Calculated properties

According to r2SCAN, rock-salt SnSe (space group Fm-3m, No. 225) has an average volume per atom of 27.1 Å^3/atom. Experiment gives SnSe (Fm-3m) a volume of 27.27 Å³/atom (diffraction). According to PET-MAD-S 1.6 (machine-learned potential), a (110) slab of TiTaSi4 (space group C2/m, No. 12) (10.2 Å film) has a surface energy γ of 2.14 J/m2. At the PBE level, a (0001) slab of Mn3Ir (space group P63/mmc, No. 194) (8.0 Å film) (remark: doubtful) shows a vacuum work function of 4.99 eV. At the PBEsol level, the (11-20) surface of HfWN2 (space group P-6m2) (5.8 Å film) shows a vacuum work function of 3.79 eV. At the PBE level, a N_O center (next to 1 Ta) in Ba2FeTaO6 (space group P4/mmm, No. 123) (4.17% N) (remark: doubtful: the average over energy may be far from the value at the Fermi level itself, and can even change the other way) shows a density of electronic states g(E) within roughly 0.4 eV on either side of the Fermi level of 0.170 states/eV per atom and a spin polarization around the Fermi energy of -37.92 %. At the HSE06 level, a free-standing 2D crystal of ScSbSe2Te (space group R3m, No. 160) (1 layer) shows a computed band gap Eg of 1.02 eV. At the PBE level, a neutral v_N center (site 8 of 8) in ordered In0.25Ga0.25Al0.5N (space group Cm, No. 8) (32-atom cell, from the pure elements) shows a formation enthalpy of 2.88 eV. According to PBEsol, a (100) slab of Ga2AlAsSb2 (space group I-4m2, No. 119) (10.7 Å film) has an average nearest-neighbor distance of 2.730 Å, a film thickness measured between the outermost atomic centers of 9.095 Å and a shortest interatomic distance d_min of 2.609 Å. According to PBEsol, a neutral v_Ge center in stannite-type Cu2ZnGeS4 (32-atom cell, from the pure elements) has a formation enthalpy of 3.34 eV. According to LDA, the (10-10) surface of L11 NiCu (space group R-3m) (5.7 Å film) has a vacuum work function of 5.15 eV. At the MACE-MPA-0 (machine-learned potential) level, PrAlO3 (space group R-3c) shows an average volume per atom of 11.0 Å^3/atom. In experiments on it, the volume is 10.78 Å³/atom (diffraction). At the WC level, Pt substituting for Ru in IrRu (space group R-3m) (1 in 16) shows a density of electronic states g(E) within roughly 0.4 eV on either side of the Fermi level of 0.933 states/eV per atom. At the PBEsol level, Li2ScAg2 (space group C2/m, No. 12) shows a cell length a of 9.035 Å, a cell length b of 4.088 Å, a lattice parameter c of 6.294 Å, a ρ_calc of 5.459 g/cm^3, an average nearest-neighbor distance of 2.704 Å and a conventional-cell β of 134.1 degrees. At the PBEsol level, a (10-10) slab of CoAg (space group P63/mmc, No. 194) (6.9 Å film) shows a surface energy γ of 1.04 J/m2. At the LAK level, a (100) slab of CdBe4Se5 (space group I-4m2, No. 119) (7.4 Å film) shows an ionisation energy of 5.39 eV. At the PET-OMat-S (machine-learned potential) level, a neutral Sb_i center in ordered AlSb0.75P0.25 (space group P-43m, No. 215) (32-atom cell, from the pure elements) shows a formation enthalpy of 2.81 eV. At the PBE level, Na3SbO3 (space group I-43m, No. 217) (remark: doubtful: it includes the strain energy of another functional's geometry) shows a ΔEf of -1.57 eV per atom. According to PBE+D3(BJ), a free-standing 2D crystal of AsSbSTe2 (space group R3m, No. 160) (3 layers) has a cleaving energy of 0.46 J/m2. At the PBEsol level, the (010) surface of Ga2Al3 (space group Immm) (6.2 Å film) (remark: doubtful: the k-mesh, or the interpolation on it, may be too coarse) shows a density of electronic states g(E) within roughly 0.2 eV on either side of the Fermi level of 0.244 states/eV per atom. At the HSE06@PBE level, Mg6S5Se (space group P3m1) shows a computed widest gap in the density of states around EF of 3.719 eV and a computed HOMO-LUMO energy gap ΔEHL of 3.719 eV. At the MACE-MPA-0 (machine-learned potential) level, a (110) slab of PbGe (space group F-43m, No. 216) (6.8 Å film) shows a surface energy γ of 0.43 J/m2. At the vdW-DF2 level, a S_Sb center (next to 1 Al and 3 In) in In2AlAsSb2 (space group P3m1, No. 156) (1 in 8) shows a density of electronic states g(E) within roughly 0.4 eV on either side of the Fermi level of 0.136 states/eV per atom. According to r2SCAN, Fe2Co5 (space group C2/m, No. 12) has a density of electronic states g(E) within roughly 0.2 eV on either side of the Fermi level of 0.656 states/eV per atom, a spin polarization around the Fermi energy of -59.09 % and a highest spin magnetic moment among all atomic sites of 2.913 Bohr magnetons. At the r2SCAN level, a (0001) slab of ScSn3 (space group P63/mmc, No. 194) (8.4 Å film) shows a vacuum work function of 3.86 eV. According to PBE+D3(BJ), a free-standing 2D crystal of PtSSe (space group P-3m1, No. 164) (2 layers) has an average nearest-neighbor distance of 2.441 Å, a vertical distance between the top and bottom atoms of 7.309 Å and an average layer-to-layer distance of 4.709 Å. At the SevenNet-l3i5+D3(BJ) (machine-learned potential) level, 1T-HfS2 (space group P-3m1, No. 164) shows an average volume per atom of 21.6 Å^3/atom. At the revPBE+D3(BJ) level, a neutral Zn-on-Cd antisite in CdZnSSe (space group Pmm2) (under +0.75% of biaxial strain in the (100) plane ({100} on the underlying tetragonal axes), 32-atom cell, from the pure elements) (remark: doubtful: it includes the strain energy of another functional's geometry) shows a formation enthalpy of -0.33 eV. According to MACE-MPA-0 (machine-learned potential), Rb4PtPdC4 (space group P-3m1, No. 164) has an average volume per atom of 25.8 Å^3/atom. According to PBEsol, ordered Ge0.25Si0.75 (space group R3m, No. 160) has an average volume per atom of 20.8 Å^3/atom. At the rev-vdW-DF2 level, a (110) slab of YPbPS (space group P4/mmm, No. 123) (11.6 Å film) (remark: doubtful) shows a vacuum work function of 3.49 eV. According to r2SCAN, Li3Ag (space group Fm-3m, No. 225) has a bulk elastic modulus of 27 GPa. At the r²SCAN+rVV10 level, a (11-20) slab of PbCdSSe (space group R3m, No. 160) (10.4 Å film) shows a conduction band minimum below the vacuum level of 3.51 eV.